Calculated properties

With DFT (PBEsol), we obtain for the (100) surface plane of TaVO₄ in I4̄m2 (slab thickness = 7.7 Å) a density of states N(E) averaged over approximately EF ± 0.2 eV of 0.470 states/eV per atom, a spin polarization near the Fermi level of 96.79 % and a highest spin moment of any atom of 1.791 μB. Calculations on Br_S in Li₂S (lithium sulfide) in Immm (biaxial ε∥ = +3.6% on (110), doping level 1/8) with DFT (PBEsol) (remark: doubtful) yield a total magnetization of the cell of 0.173 μB and a highest spin moment of any atom of 0.013 μB. Calculations on the (001) surface of RhSn in P213 (10.2 Å film) with optB88-vdW yield a density of states N(E) averaged over approximately EF ± 0.2 eV of 0.526 states/eV per atom. With DFT (PBEsol), we obtain for the (100) surface of ThCo2As2 in P4/nmm (8.3 Å film) a workfunction of 4.1 eV. Calculations on ordered Sn₀.₂₅Ge₀.₂₅Si₀.₅O₂ in P3 with r2SCAN meta-GGA yield a mean atomic volume of 18 Å3/atom. With DFT (PBE), we obtain for the (100) surface plane of AgYCaGe in C2/m (slab thickness = 5.5 Å) an average nearest-neighbor distance of 2.863 Å, an extent of the slab's atomic coordinates along the surface normal of 3.218 Å and a shortest nearest-neighbor distance of 2.650 Å. Calculations on a sheet of Bi2InSbTe6 in Pm (2 layers) with PBE+D3(BJ) yield a calculated lowest direct band-gap energy E_dir of 0.501 eV. Calculations on Ga₂CoFe₅Ti₄ in Amm2 with DFT (PBE) (remark: doubtful) yield a formation energy of -0.4 eV/atom. With PET-MAD-S 1.6 (machine-learned potential), we obtain for the (100) surface of Pd2SnGe in Pmn21 (5.3 Å film) a surface energy per unit area of 1.1 J/m^2. Calculations on ZrHf₂Se₄Te₂ in C2/m with DFT-LDA (remark: doubtful: it includes the strain energy of another functional's geometry) yield a formation energy of -1.1 eV/atom. With DFT (PBE), we obtain for Sn substituting for Bi in BiRuO3 in R3c (1 in 6) an energy of substitution of -0.3 eV. Calculations on In2AlAs2Sb in Imm2 with PET-MAD-S 1.6+D3(BJ) (machine-learned potential) yield a mean atomic volume of 28 Å3/atom. Calculations on a two-dimensional structure of GeSb₂Te₄ (GST124) in R3m (1-layer slab) with rev-vdW-DF2 yield a cleavage energy of 0.4 J/m^2. Calculations on M-YTaO4 in C2/c with BLYP (remark: doubtful: it includes the strain energy of another functional's geometry) yield a formation energy of -3.5 eV/atom. In experiments on it, the formation enthalpy is -2067 kJ/mol (powder, 298 K, oxide melt solution calorimetry). With DFT (PBEsol), we obtain for a two-dimensional structure of ReMoS₄ in Cm (1-layer slab) a density of states N(E) averaged over approximately EF ± 0.2 eV of 0.501 states/eV per atom. With vdW-DF2, we obtain for the (100) surface plane of ZrCo₂Si₂ in I4/mmm (slab thickness = 5.6 Å) a density of states N(E) averaged over approximately EF ± 0.2 eV of 1.043 states/eV per atom.